Calculated properties

| formula | symmetry | theory | remark | result | measured |
|---|---|---|---|---|---|
| CdS | P3m1 | optB86b-vdW | - | formation energy -0.59 eV atom⁻¹ | CdS (greenockite, P63mc): formation enthalpy -0.839 eV/atom (298.15 K) |
| Rb₃KAuCl₃ | Amm2 | HSE06 | - | computed energy band gap 2.69 eV | - |
| LiO₄VZn | Pc, #7 | r2SCAN | - | total magnetic moment per atom 0.00 μB per atom | - |
| K$_{3}$Lu$_{2}$Zn$_{5}$Ge$_{5}$ | P-6m2 | r2SCAN | - | plasma frequency anisotropy ω$_{p}$,mid/ω$_{p}$,min 10.7 | - |
| Hf$_{2}$B$_{2}$H | P-6m2 | rev-vdW-DF2 | - | crystal density 11.57 g/cm^3; E$_{compound}$ − E$_{competing}$ phases 234 meV atom⁻¹; N(E$_{F}$) 0.38 per eV per atom | - |
| Mn$_{2}$Ga$_{2}$S$_{5}$ | P-3m1 | r2SCAN | - | energy separation between the highest and second-highest valence bands at the VBM k-point 0.46 eV; minimum energy separation to the next conduction band for states near the CBM 0.25 eV; smallest separation ΔE$_{min}$ to the next band for near-edge hole states 0.30 eV | - |
| LiPd$_{4}$H$_{3}$ | I-4m2 | PBEsol | - | formation energy -0.24 eV atom⁻¹ | - |
| LaRhH$_{3}$ | Cmcm | r2SCAN | - | formation energy -0.64 eV atom⁻¹ | - |
| KCd$_{6}$(P$_{3}$O$_{10}$)(P$_{2}$O$_{7}$)$_{2}$ | P2$_{1}$/m | r2SCAN, of the electrons alone, at long wavelengths | - | index of refraction 1.701; birefringence 0.026 | - |
| LiIn$_{3}$Bi | I4mm | r2SCAN+rVV10 | - | crystal density 7.50 g/cm^3; E$_{compound}$ − E$_{competing}$ phases 63 meV atom⁻¹; atomisation energy per atom 2.54 eV atom⁻¹; N(E$_{F}$) 0.39 per eV per atom | - |
| Zr$_{2}$SnO$_{5}$ | P2$_{1}$/c | r2SCAN | - | mean atomic volume 13.7 Å^3/atom | - |
| NaY$_{4}$Se$_{5}$ | R-3m | r2SCAN+rVV10 | - | computed energy band gap 0.00 eV | - |
| Na$_{2}$AgSb | Cmcm | strained cells' stresses (r2SCAN+rVV10) | - | longitudinal modulus used as AMSET input 51 GPa | - |
| CuPS | Pnma | r2SCAN | - | mean atomic volume 17.3 Å^3/atom | - |
| Cs$_{2}$S | P-3m1 | r2SCAN+rVV10 | without LO-TO splitting | maximum zone-center phonon frequency (no LO-TO splitting) 145 cm⁻¹ | - |
| MgPb2P2 | R-3m | r2SCAN | - | mean atomic volume 25.6 Å^3/atom | - |
| Li2WO4 | R-3 | r2SCAN | - | mean atomic volume 13.5 Å^3/atom | volume 13.61 Å³/atom (diffraction) |
| Sc$_{3}$WC$_{4}$ | I4/mmm | r2SCAN | - | formation energy -0.49 eV atom⁻¹ | - |
| KBa$_{2}$Bi$_{3}$O$_{9}$ | P-3m1 | HSE06 | - | mean atomic volume 15.8 Å^3/atom | - |
| BaMg2Se2S | Cmc21 | r2SCAN | - | static k value 8.7 | - |
| LiSrP | Pnma | an optimally tuned hybrid (PBE-based, with a spin-orbit correction) | - | computed E$_{g}$,dir − E$_{g}$,fund (OT hybrid functional) 0.00 eV | - |
| KGeClF$_{2}$ | P2$_{1}$/m | r2SCAN+rVV10 | - | total magnetic moment per atom 0.00 μB per atom | - |
| ScO(OH) | Cmc2$_{1}$ | r2SCAN+D4, at 0 K, by one route | - | spontaneous electric polarisation (P$_{s}$) 23.0 μC/cm2 | - |
| InSeBr | P3m1 | r2SCAN+rVV10 | - | highest hole effective mass in any crystal direction 3.16 m0; energy separation between the highest and second-highest valence bands at the VBM k-point 0.00 eV; minimum energy separation to the next conduction band for states near the CBM 3.57 eV; smallest separation ΔE$_{min}$ to the next band for near-edge hole states 0.00 eV; mean in-plane effective mass of electrons m$_{e}$* 0.18 m0 | - |
| ZrVAs | I4/mmm | r2SCAN | - | mean atomic volume 16.8 Å^3/atom | - |
| Sc$_{2}$GeI$_{2}$ | R-3m | r2SCAN's bands fitted to HSE06's (with spin-orbit coupling) | - | input bandgap (HSE06+SOC) 0.26 eV | - |
| Li2MgAu3 | P-3m1 | r2SCAN | - | total magnetic moment per atom 0.00 μB per atom | - |
| LiLaW$_{2}$O$_{8}$ | P1 | HSE06 | - | computed min. direct gap 5.73 eV | - |
| Pb(HCO2)2 | Imm2 | r2SCAN | - | total magnetic moment per atom 0.00 μB per atom | - |
| BaPt$_{4}$Ge$_{12}$ | Im-3 | a learned potential, quasi-harmonic to first order, on a structure that the potential relaxed and DFT didn't | - | orientationally averaged coefficient of linear thermal expansion α at room temperature from a machine-learned interatomic potential 9.5 ×10⁻⁶ K⁻¹; mean linear thermal expansion coefficient from 300 to 1000 K predicted by a machine-learning potential 9.9 ×10⁻⁶ K⁻¹; Grüneisen parameter γ at room temperature (MLIP) 1.57; MLIP-predicted isochoric thermal pressure coefficient at room temperature 3.25 MPa/K; a-axis CTE at room temperature (MLIP) 9.5 ×10⁻⁶ K⁻¹; α$_{b}$ (300 K, MLIP) 9.5 ×10⁻⁶ K⁻¹ | - |
| RaTaN$_{2}$ | P4/nmm | r2SCAN+rVV10 | - | computed energy band gap 0.00 eV | - |
| Th$_{2}$Sb$_{3}$Se | P4mm | PBEsol | - | formation energy -1.05 eV atom⁻¹ | - |